Computed values

| compound | space group | system | theory | remark | result | lab value |
|---|---|---|---|---|---|---|
| Ti2CuAl5 | P4/mmm | - | r²SCAN | - | formation enthalpy -0.44 eV/atom | - |
| L10 MgIn | - | - | r²SCAN | - | D_calc 5.09 g/cm^3; E_hull (compound itself excluded from the hull) -10 meV atom⁻¹; atomization energy per atom 2.19 eV/atom; N(EF) 0.36 per eV per atom | - |
| BaRu₄B₄ | P4₂/n, #86 | - | r²SCAN | - | D_calc 8.25 g/cm^3; E_hull (compound itself excluded from the hull) 74 meV atom⁻¹; atomization energy per atom 6.06 eV/atom; N(EF) 0.73 per eV per atom | - |
| LaAl2Ge2 | P-3m1 | (0001) surface | r²SCAN | - | γ_surf 0.83 J m⁻² | - |
| cubic trilithium bismuthide | Fm3̄m, #225 | - | r²SCAN+rVV10 | - | volume 18.6 Å³ per atom | - |
| SiMe3(NHMe), 200 °C | - | - | B3LYP-D3(BJ) energies with OrbMol vibrations in transition-state theory and a hole-coating simulation | - | log₁₀(fraction of the slower surface coated) -9.10 | - |
| Au3In/Au(111), 300 °C, 100 Pa | - | - | VASP (RPBE) | counted from water less hydrogen | ΔE_O 2.26 eV | - |
| Tb2ThAl6 | I41/amd | - | r²SCAN | 4f moments left out | magnetization M 0.00 Bohr magnetons per atom | - |
| Rb₂SnO₃ (rubidium stannate) | Cmcm, #63 | - | r²SCAN | - | D_calc 4.88 g/cm^3; E_hull (compound itself excluded from the hull) -43 meV atom⁻¹; atomization energy per atom 3.97 eV/atom | - |
| YBiO₂Cl₂ | Imma, #74 | - | r²SCAN+D4, averaged at 300 K | - | average effective mass of holes 1.53 m_e | - |
| cubic CsSnCl3 | Pm-3m | - | r²SCAN+rVV10 | - | calculated bandgap 0.81 eV | band gap = 2.83 eV (cubic perovskite, powder, 300 K, UV-visible diffuse reflectance) |
| NbSBr | Imm2, #44 | - | r²SCAN | - | D_calc 4.96 g/cm^3; E_hull (compound itself excluded from the hull) 14 meV atom⁻¹; atomization energy per atom 4.81 eV/atom | - |
| TlSbO₃ | P3̄1m, #162 | - | an optimally tuned hybrid (PBE-based, with a spin-orbit correction) | - | calculated optimally tuned hybrid-functional separation between the lowest direct gap and the fundamental gap 0.29 eV | - |
| Cs2TiF6 | P-3m1 | - | r²SCAN | - | D_calc 4.27 g/cm^3; E_hull (compound itself excluded from the hull) -49 meV atom⁻¹; atomization energy per atom 4.81 eV/atom | density = 4.1 g/cm³ |
| Al₆Ga₃₀N₃₆:As | - | - | VASP (PBE+U) | - | trap energy ET − EV 0.3157 eV; activation energy for hole capture 0.00439 eV; DLTS signal peak temperature Tp 150 K; coefficient of radiative electron capture 7.18 10⁻¹³ cm³/s | - |
| Pb₂CdO₂Cl₂ | C2/m, #12 | - | r²SCAN+rVV10 | - | volume 21.4 Å³ per atom | - |
| HfO2: monoclinic HfO2 with 1 N and 1 O added, in charge state −1, structure a1f91e | - | - | Our DFT code (PBEsol) | - | E_rel (start = 0) -2.26 eV | - |
| Sr₂BiInO₆ | R3̄, #148 | - | r²SCAN | - | D_calc 6.93 g/cm^3; E_hull (compound itself excluded from the hull) 16 meV atom⁻¹; atomization energy per atom 4.65 eV/atom | - |
| ScNiAs | F4̄3m, #216 | - | r²SCAN | - | D_calc 6.10 g/cm^3; E_hull (compound itself excluded from the hull) 7 meV atom⁻¹; atomization energy per atom 4.93 eV/atom | - |
| CrB-type YbSi | Cmcm, #63 | - | r²SCAN+rVV10 | - | volume 21.5 Å³ per atom | - |
| NaHf₄SiSb₂ | I4/mcm, #140 | - | r²SCAN | - | magnetization M 0.00 Bohr magnetons per atom | - |
| hydrogen in rhodium with 10 ppm added platinum under an applied +0.8 GPa at 150 °C | - | - | PBE | positive pressure is hydrostatic tension | E_mig 0.474 eV; trap binding energy 0.000372 eV | - |
| TmNi4In | F-43m | (100) surface | the study of adsorption in BEEF-vdW (on RPBE's structures) | - | BEEF-vdW ensemble uncertainty in the O adsorption energy 0.15 eV | - |
| Nb₁₂Os₄O | R32, #155 | no spin | r²SCAN | - | volume 16.5 Å³ per atom | - |